Formula  Space group  Case  observed  Method  Remark  Result
orthorhombic BaCaZnTe₃  Cmcm  +6.75% shear, axes [001] and [100]  -  DFT-PBEsol  without LO-TO splitting  ω_max(Γ) 207 cm-1
cubic PtCu  Pm3̄m  -  -  DFT-PBEsol  -  electronic DOS in a window of about ±0.2 eV centered on the Fermi energy 1.265 states/eV per atom; average Fermi velocity 2.967 10⁵ m/s
In3GaAl2P6  P-4m2  -  -  DFT-HSE06  -  calculated minimum direct band gap 2.260 eV
Sc2S3  P-3m1  -  -  rVV10  -  mean atomic volume 22 Å^3/atom
triclinic TaNbAs₂P₂  P1  -  -  r2SCAN+rVV10+SOC  doubtful: it includes the strain energy of another functional's geometry  ΔH_mix relative to TaNbAs₄ (Cm) and TaNbP₄ (Cm) 19.58 meV/atom
tetragonal NbNiSi₂  P4/nmm  -  -  PBEsol+SOC  -  net magnetic moment μ 0.0 μB per atom
K2PtS2  Cmc21  -  -  DFT-r2SCAN  -  calculated VBM–CBM gap 1.5 eV
trigonal CoAuSn₂  P3̄m1  -  -  DFT-PBEsol  -  Debye temperature from elastic constants 263.8 K
rhombohedral CaAgSI  R3̄m  -  -  SCAN  -  electron band mass 0.41 m_e
monoclinic yttrium monosilicide  P2₁/m  -  -  revTPSS  -  electronic DOS in a window of about ±0.4 eV centered on the Fermi energy 0.533 states/eV per atom
orthorhombic Co₂PtNiAlSi  I2₁2₁2₁  -  -  DFT-PBEsol  -  avg. distance from Al to its 8 NNs 2.388 Å
tetragonal WTiPd₄  P4/mmm  -  -  WC  -  electronic DOS in a window of about ±0.2 eV centered on the Fermi energy 0.826 states/eV per atom
hexagonal TiVS₂Te₂  P6̄m2  using the TiMoS₂Te₂ cell parameters  -  rVV10  -  electronic DOS in a window of about ±0.2 eV centered on the Fermi energy 0.781 states/eV per atom; spin polarization P close to the Fermi level 30.65 %; maximum atom-resolved spin moment 0.913 Bohr magnetons
Pb6SiO8  F-43m  on the lattice of Sn6SiO8  -  DFT-HSE06  -  calculated VBM–CBM gap 2.8 eV
PtCu5  P4/mmm  -  -  SG4  -  electronic DOS in a window of about ±0.2 eV centered on the Fermi energy 0.359 states/eV per atom
rhombohedral chromium silicon telluride  R3̄  under uniaxial strain of +2.4% in the [11̄00] direction  unstrained CrSiTe3 (R-3): highest zone-centre phonon 518.4 cm⁻¹ (single crystal, high-resolution Raman)  PET-OMat-S+D3(BJ) (machine-learned potential)  without LO-TO splitting  ω_max(Γ) 499 cm-1
tetragonal V₂Pt₃Zn  P4/mmm  under uniaxial strain of -0.75% in the [001] direction  -  DFT-r2SCAN  without LO-TO splitting  ω_max(Γ) 307 cm-1
orthorhombic Sc₄AsSe₃  Cmmm  biaxially strained by +2% in the (001) plane  -  vdW-DF2  -  electronic DOS in a window of about ±0.2 eV centered on the Fermi energy 0.646 states/eV per atom; strain energy 6.467 meV/atom; average in-plane normal stress (+ tensile, − compressive) 2.417 GPa
trigonal Mg₂STe  P3m1  -  -  DFT-r2SCAN  without LO-TO splitting  ω_max(Γ) 349 cm-1
cubic Ru₂GaAl  Fm3̄m  using the Co₂GaAl cell parameters  -  DFT-r2SCAN  -  mean nearest-neighbour distance 2.453 Å; average nearest-neighbor distance at the 8-coordinate Ru site 2.453 Å
orthorhombic Hf₅Al  Cmmm  -  -  DFT-PBEsol  -  Debye temperature from elastic constants 242.4 K
tetragonal SnSiAs₂  I4̄2d  -  -  DFT-HSE06  without LO-TO splitting  ω_max(Γ) 405 cm-1
tetragonal InAlTe₂  I4/mcm  -  -  WC  -  mean atomic volume 29 Å^3/atom
InGaZnO4  R3m  +4.5% shear strain between [0001] and [11-20]  -  DFT-r2SCAN  -  strain energy 4.794 meV/atom; shear stress σ_s 2.864 GPa